Calculated properties

r2SCAN meta-GGA predicts that Cs2NaZnF6 (Fm-3m) (remark: doubtful: the average over energy may be far from the value at the Fermi level itself, and can even change the other way) has a near-Fermi-level density of states (DOS, window half-width ≈ 0.2 eV) of 0.909 states/eV per atom.
DFT-LDA gives Be5Cu (F-43m) a bulk modulus B of 142 GPa.
SCAN predicts that hexagonal tungsten carbide (+4.5% shear deformation between [0001] and [11-20]) has a near-Fermi-level density of states (DOS, window half-width ≈ 0.2 eV) of 0.141 states/eV per atom, an energy relative to the unstrained structure of 21.61 meV per atom and a shear stress τ of 14.83 GPa.
DFT (PBEsol) predicts that Fr3HBrCl (C2/m) has an ε_∞ (isotropic average) of 2.929 and a zero-frequency electronic refractive index (directional average) of 1.712.
DFT (PBEsol) gives Cs3Tl2InO6 (C2/m) a heat of formation of -1.17 eV/atom.
OFR2 gives KSc2NbO6 (R3) a heat of formation of -3.07 eV/atom.
r²SCAN+SOC predicts that Ba2Mg3In (R-3m) has a heat of formation of -0.24 eV/atom.
HSE06 hybrid DFT gives Sr2RuBO6 (Fm-3m) (remark: not the ground state) a calculated E_gap of 1.45 eV.
HSE06 hybrid DFT gives LaZr3 (Cmmm) a calculated E_gap of 0.00 eV.
r2SCAN meta-GGA predicts that Sr6Si2N (Fm-3m) has a near-Fermi-level density of states (DOS, window half-width ≈ 0.2 eV) of 0.554 states/eV per atom.
r2SCAN meta-GGA gives Ga3Al5P8 (R3m) (remark: without LO-TO splitting) a highest Γ-point phonon frequency of 484 cm^-1.
SCAN predicts that Sr2TiAlO6 (Fm-3m) has a near-Fermi-level density of states (DOS, window half-width ≈ 0.2 eV) of 0.429 states/eV per atom.
HSEsol predicts that cubic barium calcium tungstate (remark: without LO-TO splitting) has a highest Γ-point phonon frequency of 877 cm^-1. Experimentally, it has a highest zone-centre phonon of 838 cm⁻¹ (powder, Raman).
HSE06+D3(BJ) gives V2TiReS8 (Pmm2) a calculated E_gap of 0.00 eV.
DFT-LDA predicts that Ba6SnGeO2 (Fm-3m) has a bulk modulus B of 47 GPa.
r2SCAN meta-GGA predicts that Ba2H2Br3Cl (Pm) has a heat of formation of -2.04 eV/atom.
r2SCAN meta-GGA gives Co3RuPd4Si4 (I-42m) (remark: doubtful: the cell and its end members may not have kept one structure) an enthalpy of mixing ΔH_mix from the P4/nmm end members CoPdSi and RuPdSi of -10.59 meV per atom.
r²SCAN+D3(BJ)-ATM gives Rb2KTeH (P4/mmm) (+2% uniaxial strain along [100]) a static dielectric constant ε_0 of 11.2.
r2SCAN meta-GGA gives PBiO5 (C2/c) a static dielectric constant ε_0 of 10.0.
r2SCAN meta-GGA predicts that CsKPdI3Cl (Pm) has an average volume per atom of 42.8 Å^3/atom.
DFT (PBEsol) predicts that Ba3Ti2S6 (I4/mmm) (-1% (001) biaxial strain) has a lattice constant a of 4.672 Å, a c-axis length of 24.40 Å, a density of 4.364 g/cm^3, a mean nearest-neighbour (NN) spacing of 2.550 Å, a minimum first-shell distance around Ba of 3.117 Å and a first-shell Ba bond distance (max.) of 3.762 Å.
MACE-MPA-0 (machine-learned potential) gives Ta2HfSi3C6 (P3m1) (remark: without LO-TO splitting) a highest Γ-point phonon frequency of 684 cm^-1.
DFT (PBEsol) predicts that Cs3VO2S2 (Imm2) (remark: without LO-TO splitting) has a highest Γ-point phonon frequency of 857 cm^-1.
r2SCAN meta-GGA gives SrMg2Ti2O7 (Imm2) (at 8 GPa) an average volume per atom of 10.5 Å^3/atom.